First-principles data

CoNiGeSi in No. 6, biaxial ε$_{∥}$ = +1%, (001) plane by DFT (LDA) → calculated energy gap 0.00 eV
iridium monosilicide (IrSi) in No. 198, +0.5% [001] uniaxial strain by WC → calculated energy gap 0.00 eV
ScAl$_{4}$BN$_{6}$ in No. 156, pressurized to 3 GPa by HSEsol → calculated energy gap 3.53 eV
Sr$_{2}$HgB$_{2}$O$_{6}$ in No. 166, biaxial ε$_{∥}$ = -2%, (0001) plane by HSE06@PBE → calculated energy gap 3.11 eV
β-yttrium pyrosilicate in No. 12, biaxial ε$_{∥}$ = -3%, (100) plane by HSE06@PBE → calculated energy gap 6.46 eV
tetragonal germania, +3% [110]/[001] shear strain by HSEsol → calculated energy gap 3.04 eV [expt.: unstrained GeO2 (rutile, P42/mnm): band gap = 4.68 eV (10 K, optical absorption)]
Mg$_{2}$GeSiN$_{4}$ in No. 4, biaxial ε$_{∥}$ = -1%, (010) plane by PBE0@PBE → calculated energy gap 5.70 eV
Ba$_{2}$SrWO$_{6}$ in No. 148, +1% [0001] uniaxial strain, lateral dimensions fixed by hybrid DFT (HSE06) → calculated energy gap 4.44 eV
alpha-germanium monosulfide, +2% [001] uniaxial strain, lateral dimensions fixed by HSE06@PBE → calculated energy gap 1.82 eV [expt.: unstrained GeS (Pnma): band gap = 1.8 eV (300 K)]
NbW in No. 65 by DFT-PBEsol → calculated energy gap 0.00 eV
LiNaCl$_{2}$ in No. 166, pressurized to 9 GPa by DFT-PBE → calculated energy gap 6.45 eV
InAl$_{5}$N$_{6}$ in No. 8 by HSE06@PBE → calculated energy gap 3.60 eV